DFT results

## gamma-GaSe (R3m)
r²SCAN+D3(BJ) results
calculated direct band gap: 1.464 eV
expt.: band gap 2.0 eV

## Li₂GaAlGe₂ (Ima2)
DFT (PBE) results
energy relative to the R3m ordering: -0.068 meV/atom

## stishovite (silicon(IV) oxide) (P4₂/mnm), +1.2% shear strain between [001] and [100]
DFT (PBEsol) results
average ε∞: 3.511
expt.: unstrained SiO2 (amorphous): electronic permittivity 2.13 (293 K, square of refractive index)

## Ni2ZnCu (Fm-3m)
DFT (PBEsol) results
cell volume per atom: 11.1 Å^3/atom

## WMo₃Se₈ (P6̄m2)
DFT-LDA results
calculated direct band gap: 1.411 eV

## NbN (P63/mmc), on the lattice of HfN
DFT (PBEsol) results
mean nearest-neighbour (NN) spacing: 2.248 angstrom
average distance from the Nb site to its 6 nearest neighbors: 2.248 angstrom

## Ni2GeSi (Pmc21), -1.5% biaxial strain in the (100) plane, other dimensions held
DFT (PBE) results
average DOS within approximately ±0.2 eV of the Fermi level: 0.282 states/eV per atom
strain energy Es: 5.840 meV/atom
average in-plane stress (σxx + σyy)/2 (tensile > 0): -4.997 GPa

## GeBiSbS₄, two-dimensional (2D) nanosheet, +0.5% biaxial strain in its plane
DFT (PBE) results
calculated direct band gap: 1.009 eV

## Co3Ni4Sn4 (P3m1)
DFT (PBEsol) results
ΔEf: -0.10 eV/atom

## K₂PbSnBr₆ (P4/mmm)
PBE+D3 results
directional harmonic mean hole mass ⟨1/mh*⟩⁻¹: 0.088 m0

## YSc₂In₂N₅ (Imm2), -2% biaxial strain in the (001) plane
DFT (r2SCAN) results
cell length a: 3.219 angstrom
cell length b: 4.587 angstrom
lattice parameter c: 16.54 angstrom
crystallographic density Dx: 6.506 g/cm^3
mean nearest-neighbour (NN) spacing: 2.271 angstrom
minimum distance from Sc to its nearest neighbors: 2.250 angstrom

## Sc₆InN₇ (R3̄m)
DFT (PBE) results
remark: doubtful: the gap is so narrow that the bands may be inverted
directional harmonic mean hole mass ⟨1/mh*⟩⁻¹: 0.389 m0